Calculated properties

compound; symmetry; case; theory; result; experiment
ordered Zr0.4Ti0.6N; C2/m; pressure: 3 GPa; DFT (r2SCAN); "lattice constant a 10.28 Å; lattice constant b 3.097 Å; lattice constant c 7.585 Å; density 6.252 g/cm³; mean distance to the nearest neighbour 2.121 Å; shortest distance from Zr to its first shell of neighbours 2.188 Å"; -
Co3Fe4Ni; P4/mmm; +1% strain applied along the [110] axis; DFT-PBE; "lattice constant a 4.038 Å; lattice constant c 5.654 Å; density 8.265 g/cm³; mean distance to the nearest neighbour 2.462 Å; shortest distance from Ni to its first shell of neighbours 2.471 Å; longest distance from Ni to its first shell of neighbours 2.471 Å"; -
Ge3Ni2Pt7Tm2; C2/c; -; DFT-PBE; "lattice constant a 13.23 Å; lattice constant b 7.692 Å; lattice constant c 10.01 Å; β of the conventional cell 116.9 °"; -
Cd3HgS6Zn2; Cm; +2.4% strain applied along the [100] axis; DFT (r2SCAN); "lattice constant a 15.36 Å; lattice constant b 4.002 Å; lattice constant c 9.579 Å; density 5.044 g/cm³; mean distance to the nearest neighbour 2.430 Å; shortest distance from S to its first shell of neighbours 2.350 Å"; -
AgCo2Cu2; R-3m; -1.2% (0001) biaxial strain; DFT-PBE; "lattice constant a 2.600 Å; lattice constant c 32.34 Å; density 9.282 g/cm³; mean distance to the nearest neighbour 2.513 Å; shortest distance from Cu to its first shell of neighbours 2.565 Å; longest distance from Cu to its first shell of neighbours 2.800 Å"; -
ordered Mg0.25Zn0.75O; P3m1; -3.6% (0001) biaxial strain; DFT-PBEsol; "lattice constant a 3.134 Å; lattice constant c 10.73 Å; density 5.173 g/cm³; mean distance to the nearest neighbour 1.949 Å; shortest distance from Mg to its first shell of neighbours 1.932 Å; longest distance from Mg to its first shell of neighbours 1.961 Å"; -
ScInO3; R3c; +1.2% biaxial strain in the (0001) plane; DFT-PBEsol; "lattice constant a 5.465 Å; lattice constant c 14.23 Å; density 5.623 g/cm³; mean distance to the nearest neighbour 2.086 Å; shortest distance from Sc to its first shell of neighbours 2.074 Å; longest distance from Sc to its first shell of neighbours 2.193 Å"; -
AgInSTe; C2; I212121 order; DFT-PBE; "lattice constant a 8.828 Å; lattice constant b 12.22 Å; lattice constant c 6.153 Å; density 5.332 g/cm³; mean distance to the nearest neighbour 2.630 Å"; -
Cr2Cu3NiO6; C2/m; -; PBE+U; "lattice constant a 5.267 Å; lattice constant b 9.126 Å; lattice constant c 5.980 Å; β of the conventional cell 107.1 °"; -
ThCr2Si2-type Co2LaP2; -; -; DFT-PBE; "lattice constant a 3.785 Å; lattice constant c 11.17 Å; density 6.619 g/cm³; mean distance to the nearest neighbour 2.400 Å"; a = 3.815, c = 11.04 Å
MoN2Zr; P-6m2; -0.75% (0001) biaxial strain; DFT-PBEsol; "lattice constant a 2.914 Å; lattice constant c 5.835 Å; density 8.325 g/cm³; mean distance to the nearest neighbour 2.183 Å; shortest distance from Mo to its first shell of neighbours 2.137 Å; longest distance from Mo to its first shell of neighbours 2.137 Å"; -
NbRu2Ti; P4/mmm; -1% (001) biaxial strain; DFT-PBEsol; "lattice constant a 4.331 Å; lattice constant c 3.144 Å; density 9.657 g/cm³; mean distance to the nearest neighbour 2.676 Å; shortest distance from Ti to its first shell of neighbours 2.676 Å; longest distance from Ti to its first shell of neighbours 2.676 Å"; -
LuNi5; P6/mmm; -1.2% biaxial strain in the (11-20) plane; DFT-PBEsol; "lattice constant a 4.730 Å; lattice constant c 3.851 Å; density 10.31 g/cm³; mean distance to the nearest neighbour 2.418 Å; shortest distance from Ni to its first shell of neighbours 2.353 Å; longest distance from Ni to its first shell of neighbours 2.405 Å"; unstrained LuNi5 (P6/mmm): a = 4.832 Å
H3Mg3P; Pm-3m; -; DFT-PBEsol; "lattice constant a 4.787 Å; density 1.618 g/cm³; mean distance to the nearest neighbour 2.394 Å"; -
Pb2S6ScTa; Fm-3m; -; DFT-PBEsol; "lattice constant a 9.676 Å; density 6.105 g/cm³; mean distance to the nearest neighbour 2.599 Å"; -
Al2InSb3; P3m1; +1% strain applied along the [1-100] axis; DFT-PBE; "lattice constant a 4.529 Å; lattice constant c 11.00 Å; density 4.567 g/cm³; mean distance to the nearest neighbour 2.722 Å; shortest distance from Al to its first shell of neighbours 2.687 Å; longest distance from Al to its first shell of neighbours 2.748 Å"; -
CSi3Y5; P63/mcm; +3.6% strain applied along the [1-100] axis; DFT-PBE; "lattice constant a 8.671 Å; lattice constant c 6.369 Å; density 4.435 g/cm³; mean distance to the nearest neighbour 2.766 Å; shortest distance from Si to its first shell of neighbours 2.976 Å; longest distance from Si to its first shell of neighbours 3.227 Å"; -
ordered Ge0.8125Si0.1875; Cm; -; DFT-PBEsol; "lattice constant a 13.10 Å; lattice constant b 7.937 Å; lattice constant c 9.494 Å; density 4.779 g/cm³; mean distance to the nearest neighbour 2.421 Å; β of the conventional cell 133.6 °"; -
Ag4Li2PbZn; R-3m; -1.2% (0001) biaxial strain; DFT-PBE; "lattice constant a 4.569 Å; lattice constant c 23.50 Å; density 8.419 g/cm³; mean distance to the nearest neighbour 2.728 Å; shortest distance from Zn to its first shell of neighbours 2.641 Å; longest distance from Zn to its first shell of neighbours 2.760 Å"; -
ordered CsCdCl1.5I1.5; P-4m2; -; DFT-PBE; "lattice constant a 5.717 Å; lattice constant c 11.45 Å; density 4.339 g/cm³; mean distance to the nearest neighbour 3.035 Å"; -
GeSi5; C2/m; +1.2% (100) biaxial strain; DFT-PBEsol; "lattice constant a 14.28 Å; lattice constant b 3.901 Å; lattice constant c 9.328 Å; density 2.840 g/cm³; mean distance to the nearest neighbour 2.367 Å; shortest distance from Ge to its first shell of neighbours 2.399 Å"; -
S4SnW; Imma; +0.5% strain applied along the [010] axis; DFT (r2SCAN); "lattice constant a 6.770 Å; lattice constant b 7.647 Å; lattice constant c 10.64 Å; density 5.193 g/cm³; mean distance to the nearest neighbour 2.435 Å; shortest distance from Sn to its first shell of neighbours 2.621 Å"; -
rutile MnF2; P42/mnm; -; DFT-PBE; "lattice constant a 4.948 Å; lattice constant c 3.334 Å; density 3.781 g/cm³; mean distance to the nearest neighbour 2.125 Å"; a = 4.873, c = 3.31 Å (tetragonal, distorted rutile), density = 3980 kg/m³, or 3.98 g/cm³ (tetragonal, 298 K)
YTaO4; P-4m2; -; DFT-PBEsol; "lattice constant a 3.555 Å; lattice constant c 5.320 Å; density 8.247 g/cm³; mean distance to the nearest neighbour 2.097 Å; shortest distance from Ta to another atom 2.024 Å"; YTaO4 (phase not stated): density = 7.5 g/cm³ (Nb-activated phosphor)